Calculated properties

With r2SCAN with spin–orbit coupling, we obtain for Fe7Ge (I4/mmm) a MAE density of -0.82 MJ/m³ and a magnetocrystalline anisotropy energy of -0.071 meV per magnetic atom.

With r2SCAN with spin–orbit coupling, we obtain for Ni₁₄ZnAl (#38) a MAE density of 0.18 MJ/m³, a magnetocrystalline anisotropy energy of 0.017 meV per magnetic atom, an anisotropy field B_a of 0.82 T and a magnetic hardness parameter κ of 0.85.

Calculations on holes in ZnGaSnSb₃ (#44) with r2SCAN with spin–orbit coupling (remark: The undoped crystal's own electrons and holes change the coefficient by 10 μV/K or more up to 10¹⁹ per cm³ at 300 K, up to 10²⁰ at 600 K and up to 10²⁰ at 900 K, and the second set's often at heavier doping and lower temperature too. Those values, of which some even have their sign reversed, hang on the gap, and on giving electrons and holes the same relaxation time. r2SCAN can close a real gap) yield a S (900 K, doping 1e+21 cm⁻³) of 81 μV/K.

With r2SCAN meta-GGA, we obtain for CoPt₄Cu₂ (#65) an asymmetry parameter η of the Co EFG tensor of 0.39.

With r2SCAN meta-GGA, we obtain for Ti₄NiPd (#123) a hyperbolic bandwidth of 0.00 eV.

With r2SCAN meta-GGA, we obtain for KAsO3 (P212121) a single-axis rms displacement u_rms (K, 298 K) of 0.158 Å, a single-axis rms displacement u_rms (As, 298 K) of 0.118 Å and a single-axis rms displacement u_rms (O, 298 K) of 0.171 Å.

With r2SCAN with spin–orbit coupling, we obtain for Fe₂CoAl (#71) a Fe orbital magnetic moment (spin quantization axis along b) of 0.059 μ_B and a Fe orbital moment for magnetization along the c axis of 0.053 μ_B.

With r2SCAN meta-GGA, we obtain for Nd₂AlO₃N (#107) (remark: signs depend on the cell's orientation) a second-order nonlinear coefficient d31 of 8.02 pm/V and a second-order nonlinear coefficient d33 of -5.62 pm/V.

Calculations on La₂Ag₂Au (#38) with r2SCAN meta-GGA yield an Au-site V_zz of 25.7 ×10²¹ V/m², an asymmetry parameter η of the Au EFG tensor of 0.85, a magnitude of C_Q(Au) of 340 MHz and a highest nuclear quadrupole resonance frequency of gold of 189 MHz.

Calculations on the Mössbauer signal from 193Ir nuclei in Hf₃Ir₂Au₃ (#189) with r2SCAN meta-GGA yield a nuclear quadrupole splitting of Ir of 3.29 mm/s, an Ir-site V_zz of 21.4 ×10²¹ V/m² and an asymmetry parameter η of the Ir EFG tensor of 0.00.

With vdW-DF2, Reuss's bound, as under hydrostatic pressure, we obtain for alpha-germanium(II) telluride (#160) a B_0 of 18 GPa. Experimentally, it has a bulk modulus of 38.7 GPa (rhombohedral, ceramic, 300 K, derived from ultrasonic sound velocities).

Calculations on Sr8CuIn2 (C2/m) with r2SCAN meta-GGA yield a density of electronic states at ε_F of 0.57 per eV per atom.

With r2SCAN meta-GGA, we obtain for Li2CeBiSe4 (P2/m) a heat of formation of -1.37 eV atom⁻¹.

With r2SCAN with spin–orbit coupling, we obtain for Nb₆FePd (#139) a Fe orbital moment for magnetization along the c axis of 0.057 μ_B.

Calculations on cuprostibite (dicopper antimonide) with revTPSS yield a heat of formation of 0.00 eV atom⁻¹. As measured, Cu2Sb (P4/nmm) has a formation enthalpy of -2.74 kcal/mol (298 K).

Calculations on KPtH₂Cl₈ (#2) with r2SCAN+rVV10 shifted to the HSE06 gap yield a refractive index at 589 nm of 1.82.

With r2SCAN with spin–orbit coupling, we obtain for Co₂Ir₆Ga (#136) a Co orbital moment for magnetization along the c axis of 0.058 μ_B, a Ga orbital moment for magnetization along the c axis of -0.001 μ_B, an orbital moment per Co atom (M ∥ a) of 0.064 μ_B and an orbital moment per Ga atom (M ∥ a) of -0.003 μ_B.

With r2SCAN meta-GGA, we obtain for Y₃IrGa₃Ge₂ (#189) an Ir-site V_zz of 5.30 ×10²¹ V/m², an asymmetry parameter η of the Ir EFG tensor of 0.00, a magnitude of C_Q(Ir) of 105 MHz and a highest nuclear quadrupole resonance frequency of iridium of 52.3 MHz.

Calculations on TiNbMnFe (#99) with r2SCAN with spin–orbit coupling yield a Fe orbital moment for magnetization along the c axis of 0.022 μ_B.

Calculations on an amorphous Sc₀.₉Ta₀.₁O₁.₃₇N₀.₁₅/ML WSe₂ stack with r2SCAN with hybrid band edges (remark: a learned potential made the glass; this method failed its lab check) yield a hole barrier height of 1.609 eV.

Calculations on GaNb3(PO4)6 (R3) (at 300 K) with r2SCAN meta-GGA yield a percent 4-phonon contribution to τ⁻¹ of heat-carrying phonons of 16 and a wave-like tunneling share of κ_L in percent of 38.

Calculations on Y₃Au₂Ga (#123) with r2SCAN meta-GGA yield an Au-site V_zz of 1.71 ×10²¹ V/m², an asymmetry parameter η of the Au EFG tensor of 0.00, a magnitude of C_Q(Au) of 22.6 MHz and a highest nuclear quadrupole resonance frequency of gold of 11.3 MHz.

With r2SCAN meta-GGA, we obtain for Ag2FeSiS4 (Pc) a root-mean-square displacement of silver atoms along a at 298 K of 0.151 Å, a root-mean-square displacement of silver atoms along b at 298 K of 0.179 Å, a root mean square atomic displacement (Ag, ∥ c, 298 K) of 0.164 Å, a root-mean-square displacement of iron atoms along a at 298 K of 0.115 Å, a root-mean-square displacement of iron atoms along b at 298 K of 0.114 Å and a root mean square atomic displacement (Fe, ∥ c, 298 K) of 0.121 Å.

Calculations on Ag₂TcI₆ (#148) with r2SCAN with spin–orbit coupling yield an orbital moment of Tc with magnetisation in the [−0.79 1 0.42] direction of 0.122 μ_B, an orbital moment of I with magnetisation in the [−0.79 1 0.42] direction of 0.012 μ_B, an orbital moment of Tc with magnetisation in the [1 0.93 0] direction of 0.123 μ_B and an orbital moment of I with magnetisation in the [1 0.93 0] direction of -0.003 μ_B.

Calculations on CrNi₆Cu (#123) with r2SCAN with spin–orbit coupling yield a Cr orbital moment for magnetization along the c axis of 0.013 μ_B, a Cu orbital moment for magnetization along the c axis of 0.000 μ_B, an orbital moment per Cr atom (M ∥ a) of 0.005 μ_B and an orbital moment per Cu atom (M ∥ a) of 0.002 μ_B.

Calculations on RbCuIrCl₆ (#5) with r2SCAN+rVV10 shifted to the HSE06 gap yield an absorption coefficient at 589 nm from direct transitions of 11 per μm.

Calculations on CaIn₂PaTe₄ (#10) with r2SCAN+rVV10 yield a net magnetization of 0.00 μ_B/atom.

With r2SCAN with spin–orbit coupling, we obtain for MgPdTeO6 (P-31c) an intrinsic S at T = 900 K (DOS scattering model) of 359 μV/K.

With r2SCAN meta-GGA, we obtain for the Mössbauer signal from 193Ir nuclei in YIr₃B₄ (#176) a nuclear quadrupole splitting of Ir of 2.43 mm/s, an Ir-site V_zz of 15.3 ×10²¹ V/m² and an asymmetry parameter η of the Ir EFG tensor of 0.44.

With DD-RSH-CAM, we obtain for C at the N position in ZnGaON (#29) a trap level E_t − E_v (+/0) of 0.92 eV, a trap depth E_c − E_t (+/0) of 2.50 eV, a trap level E_t − E_v (0/−) of 1.91 eV and a trap depth E_c − E_t (0/−) of 1.51 eV.

Calculations on the Mössbauer signal from 197Au nuclei in ScAuSb₂ (#8) with r2SCAN meta-GGA yield a nuclear quadrupole splitting of Au of -1.27 mm/s, an Au-site V_zz of -11.8 ×10²¹ V/m² and an asymmetry parameter η of the Au EFG tensor of 0.30.

With r2SCAN+U, we obtain for EuGd₂O₄ (#227) a paramagnetic Curie–Weiss temperature of 3.1 K.